Computed values

Calculations on argutite (GeO₂) (uniaxial strain ∥ [100]: -0.8%) with DFT-LDA yield a volume of 9.1 Å3/atom. Experiment gives unstrained GeO2 (P42/mnm) a volume of 9.26 Å³/atom (diffraction). With AM05, we obtain for a sheet of Hg2CrO4 (remark: doubtful: it relaxed to a cell whose proportions differ from the given one's by over 8%) a computed smallest direct gap of 1.250 eV. With MACE-MPA-0 (machine-learned potential), we obtain for Ta2CN [Pmmm] a volume of 11.1 Å3/atom. Calculations on Na₂H₃CO₄F [P2₁/m, #11] (under biaxial strain of +2% in the (010) plane) with DFT (r2SCAN) yield a longest Na–neighbour distance in the first coordination sphere of 2.525 angstrom and a relative change in the (010) interplanar spacing of -0.876 %.